Calculated properties

Compound; Symmetry; Case; Theory; Remark; Result; measured
Cd2Te3Zn; P3m1; neutral Va_Te (next to 4 Cd), 24-atom cell; PBE; -; "average outward displacement of the defect's nearest neighbors -0.097 Å; maximum host-atom displacement Δr_max 1.248 Å"; -
HfZrTiN3; Imm2; neutral Hf vacancy, 30-atom cell, from the pure elements; r2SCAN; doubtful: it includes the strain energy of another functional's geometry; formation energy 2.28 eV; -
PdPtSi(100) slab; I-4m2; 6.0 Å film; r2SCAN; -; "average nearest-neighbor distance 2.415 Å; z_max − z_min of the slab's atomic positions 3.981 Å; minimum atomic pair distance r_min 2.405 Å"; -
CoAgAl2; -; (110) film, about 8 Å thick (on the ordered crystal's own axes); PBEsol; -; net magnetization 0.01 Bohr magnetons per atom; -
In3MgPt2; R3m; Pd_Pt (next to 5 In and 3 Mg), 1 in 8; PBE; -; D(E) averaged from about 0.4 eV below to about 0.4 eV above EF 0.380 states/eV per atom; -
Sn3Si2GeC6; Cm; -; PBE; -; "ρ_calc 5.635 g/cm³; average nearest-neighbor distance 1.975 Å; unit-cell parameter a 5.849 Å; lattice parameter b 10.13 Å; c 5.872 Å; angle between the a and c axes of the conventional cell 109.4 deg"; -
ordered Cd0.5Zn0.5Se0.25Te0.75; Pmm2; neutral Te_Se, 32-atom cell; PBE; -; "average outward displacement of the defect's nearest neighbors 0.134 Å; maximum host-atom displacement Δr_max 0.139 Å"; -
As2In3N(100) slab; Imm2; 6.0 Å film; PBE; -; ionization potential (IP) 4.96 eV; -
Mo4W3; C2/m; -; MACE-MPA-0 (machine-learned potential); -; "arithmetic mean of the Voigt and Reuss shear moduli 130.8 GPa; Young's modulus E in the Hill approximation 347.2 GPa; Poisson's ratio (Voigt–Reuss–Hill average) 0.327; vL (polycrystal) 6.031 km/s; transverse wave speed cT in a polycrystalline solid 3.055 km/s; elastic-constant Debye temperature TD 406.1 K"; -
PtS2; P-3m1; sheet, 1 layer; PBEsol; -; computed energy band gap 1.75 eV; PtS2 (1T layered, P-3m1): band gap = 1.03 eV (few layers, film, 3.8 nm, 77 K, STS)
Nb3O6Sr; R3m; Y_Sr, 1 in 7; r2SCAN; -; ΔE_sub -0.36 eV; -
CdO4SnZn; Pmc2_1; -; PBEsol; -; average electron effective mass 0.16 m_0; -